DFT results

formula, space group, system, theory, volume [Å³ per atom], expt.
Hf2MoMn3, "R-3m, no. 166", -, MACE-MPA-0 (machine-learned potential), 15.1, -
Ba2Sr2Zn, I4/mmm, -, PET-MAD-S 1.6 (machine-learned potential), 48.1, -
Mg2AuZn3, "R-3m, no. 166", -, PET-OMat-S (machine-learned potential), 17.2, -
TiNbV2Pd12, I4/mmm, -, MACE-MPA-0 (machine-learned potential), 15.2, -
SrCd3Au4, "P3m1, no. 156", -, DFT-PBEsol, 21.9, -
W2ReS4Se2, "Cm, no. 8", at p = 4 GPa, r²SCAN+D3(BJ), 17.5, -
tetragonal SiS2, I-42d, at 3 GPa, DFT-r2SCAN, 20.5, SiS2 (I-42d) at ambient pressure: volume 21.34 Å³/atom (diffraction)
SnPd2Cu, "P4/mmm, no. 123", -, DFT-HSE06, 15.4, -